Calculated properties

| Formula | Space group | Case | Functional | Remark | Result | observed |
|---|---|---|---|---|---|---|
| LiBr | P63/mmc | - | PBE | doubtful; without LO-TO splitting | highest zone-center phonon frequency 384 cm⁻¹ | LiBr (Fm-3m): highest zone-centre phonon 171 cm⁻¹ (film, 295 K, far-infrared transmission minimum) |
| CdO₆Sn₂Zn | R3 | biaxially strained by -0.8% in the (0001) plane | PBE | - | strain normal to the (0001) plane 0.745 % | - |
| Ba₃O₉SrTa₂ | P6₃/mmc | - | PBEsol | - | formation energy -3.08 eV per atom | - |
| FeSi-type AlPt | - | at p = 2 GPa | r²SCAN | - | melting point 1764 K | AlPt (P213) at ambient pressure: melting point 1554 °C |
| Sb2SeTe2 | - | sheet, +1% uniaxial strain along a shortest lattice vector | LDA | - | energy relative to the unstrained cell 0.582 meV/atom; uniaxial stress, positive in tension 0.622 N/m | - |
| SnCdSSe | Pm | -3% biaxial strain in the (001) plane | rev-vdW-DF2 | - | lattice constant a 4.014 Å; lattice constant b 3.990 Å; lattice constant c 11.54 Å; density 6.148 g/cm³; mean distance to the nearest neighbour 2.789 Å; shortest distance from S to its first shell of neighbours 2.784 Å | - |
| spinel MgGa2O4 | Fd-3m | - | HSE06@PBE | - | theoretical band gap 4.70 eV | - |
| fluorite-type titanium dihydride | - | - | PBE | doubtful: the cell is unstable against strain in DFT | elastic constant C11 121.8 GPa; elastic constant C12 153.9 GPa; elastic constant C44 -14.96 GPa | - |
| wurtzite GaP | P63mc | - | LDA | - | theoretical band gap 1.26 eV | GaP (P63mc): band gap 2.19 eV (nanostructure, film, 10 K, photoluminescence excitation) |
| B₂NSb | P3̄m1 | - | rev-vdW-DF2 | - | volume 11.8 Å³ per atom | - |
| Al₂AsP | R3m | biaxially strained by +0.75% in the (0001) plane | PBE | - | energy relative to the unstrained cell 1.241 meV/atom; mean in-plane stress, positive in tension 1.228 GPa | - |
| rock-salt zinc(II) oxide | - | - | r²SCAN | - | mean electron effective mass 0.22 electron masses | ZnO (wurtzite, P63mc): electron mass 0.23 m_e (band mass, high-frequency limit, cyclotron resonance) |
| Nb₂P₃Ta | I4/mmm | - | SevenNet-l3i5 (machine-learned potential) | doubtful: it relaxed to a cell whose proportions differ from the given one's by over 8% | lowest optical phonon at the zone centre (negative if imaginary) 29.27 cm⁻¹ | - |
| Cu₅PdSn₂ | Pm | uniaxial strain ∥ [100]: -1% | r²SCAN | - | longest distance from Cu to its first shell of neighbours 2.898 Å; mean transverse strain 0.341 % | - |
| BaCuF4 | Cmc21 | -3% uniaxial strain along [001] | PBEsol | - | density of states within about 0.4 eV of the Fermi level 0.324 states/eV per atom; energy relative to the unstrained cell 2.695 meV/atom; uniaxial stress, positive in tension -1.927 GPa | - |
| GaInSe₂ | P4/mmm | biaxially strained by +3% in the (001) plane | SCAN | - | volume 23.6 Å³ per atom | - |